First-principles data

We ran DFT-PBE on GeNa2Zn (Cmcm) and found that its volume is 23.7 Å³/atom. As measured, it has a volume of 23.45 Å³/atom (167 K, diffraction).
We ran DFT-r2SCAN on wurtzite Si0.5Ge0.5 (-2.25% axial strain in the [1-100] direction) and found that its lowest optical phonon at the zone centre (negative if imaginary) is 75.55 cm⁻¹.
We ran GFN1-xTB (tight binding) on GaN (gallium nitride) ((11-20)-plane biaxial strain: +2.4%) and found that its energy relative to the unstrained cell is 8.941 meV/atom and its mean in-plane stress, positive in tension is 4.474 GPa.
We ran DFT-PBE on Hg3MgS2Se2 (P3m1) and found that its density is 6.305 g/cm³, its mean distance to the nearest neighbour is 2.601 Å, its lattice constant a is 4.293 Å, its lattice constant c is 13.99 Å and its mean distance from the Hg site to its 4 nearest neighbours is 2.637 Å.
We ran DFT-PBEsol on ThCr2Si2-type Pd2Sb2Sr ((001)-plane biaxial strain: +0.75%) and found that its calculated band gap is 0.00 eV. As measured, unstrained Pd2Sb2Sr (ThCr2Si2 type, I4/mmm) has a band gap of 0 eV (a metal, no gap).
When alpha-Ga4GeO8 (C2/m) is calculated with revPBE+D3, the calculated smallest direct gap is 2.014 eV.
When TaHfWC3 (I4mm) (on the lattice of TaNbWC3) is calculated with DFT-PBE, the density of states within about 0.2 eV of the Fermi level is 0.333 states/eV per atom, the Drude plasma energy (mean over directions) is 6.083 eV, the Drude plasma energy (in the basal plane) is 6.798 eV, the Drude plasma energy (along c) is 4.310 eV, the resistivity times mean free path, ρλ (mean over directions) is 9.591 10⁻¹⁶ Ω m² and the resistivity times mean free path, ρλ (in the basal plane) is 7.870 10⁻¹⁶ Ω m².
When MoSeTe3W (P3m1) ((0001)-plane biaxial strain: -1%) is calculated with rev-vdW-DF2, the electron effective mass is 0.46 m_e.
When Al2AsGa2N3 (Cm) ((010)-plane biaxial strain: +3%) is calculated with DFT-PBEsol, the calculated band gap is 0.00 eV.
When BiGa4Sb3 (Pmm2) is calculated with MACE-MPA-0 (machine-learned potential), the volume is 30.5 Å³/atom.
When Ge3PdPt3Si (Pm) is calculated with DFT-r2SCAN (remark: doubtful: it includes the strain energy of another functional's geometry), the formation energy is -0.51 eV/atom.
When MgPbS2 (R3m) (at 6 gigapascals) is calculated with DFT-PBEsol, the electron effective mass is 0.49 m_e.
We ran DFT-r2SCAN on SrCaTi2O6 (P4mm) (+1.2% biaxial strain in the (001) plane) (remark: doubtful) and found that its electron effective mass is 0.61 m_e.
We ran GFN1-xTB (tight binding) on Ge5Si3 (Cm) (+1.5% uniaxial strain along [100]) and found that its energy relative to the unstrained cell is 1.821 meV/atom and its uniaxial stress, positive in tension is 1.653 GPa.
We ran DFT-PBEsol on N5Nb3TaV (Cm) and found that its calculated band gap is 0.00 eV.
We ran TPSS on Al2LaLuO6 (Fm-3m) and found that its calculated smallest direct gap is 3.281 eV.